Relaxed structures from a DFT study of Sn on Te's site in MoTe2 (P63/mmc)

They can include metastable forms and reference structures, such as a clean host or a free molecule. Learned potentials proposed many of the starting structures, and made any amorphous part.

A periodic cell (Mo18SnTe35), relaxed in r2SCAN+rVV10 with forces of up to 0.15 eV/Å left:
54
Lattice="10.6266 0 0 5.3133 9.2029 0 0 0 14.1809" pbc="T T T"
Te 1.777 1.02 1.767
Te 5.317 1.022 1.777
Te 8.857 1.02 1.77
Te 3.543 4.088 1.784
Te 7.084 4.088 1.783
Te 10.629 4.092 1.769
Te 5.313 7.155 1.782
Te 8.857 7.156 1.78
Te 12.4 7.157 1.779
Mo 3.538 2.035 3.579
Mo 7.089 2.034 3.579
Mo 10.628 2.042 3.555
Mo 5.311 5.105 3.582
Mo 8.859 5.1 3.576
Mo 12.391 5.104 3.579
Mo 7.079 8.181 3.575
Mo 10.627 8.177 3.572
Mo 14.168 8.181 3.579
Te 1.754 1.031 5.367
Te 5.317 1.018 5.363
Te 8.884 1.033 5.37
Te 3.542 4.085 5.364
Te 7.091 4.085 5.365
Te 10.629 4.066 5.371
Te 5.317 7.157 5.364
Te 8.86 7.156 5.358
Te 12.399 7.157 5.362
Te 3.55 2.046 8.777
Te 7.069 2.04 8.777
Te 8.836 5.124 8.777
Te 12.406 5.116 8.777
Te 7.09 8.155 8.775
Te 14.16 8.165 8.776
Te 5.316 5.113 8.855
Te 10.621 8.173 8.869
Sn 10.635 2.047 9.017
Mo 1.916 0.933 10.597
Mo 8.728 0.948 10.591
Mo 5.316 1.089 10.602
Mo 3.505 4.067 10.594
Mo 7.132 4.058 10.597
Mo 10.624 4.257 10.596
Mo 8.799 7.123 10.61
Mo 12.459 7.124 10.603
Mo 5.313 7.215 10.596
Te 10.63 2.044 12.216
Te 3.558 2.05 12.432
Te 7.072 2.044 12.435
Te 5.312 5.108 12.355
Te 8.838 5.12 12.436
Te 12.413 5.117 12.433
Te 7.087 8.154 12.436
Te 10.624 8.174 12.35
Te 14.165 8.162 12.433
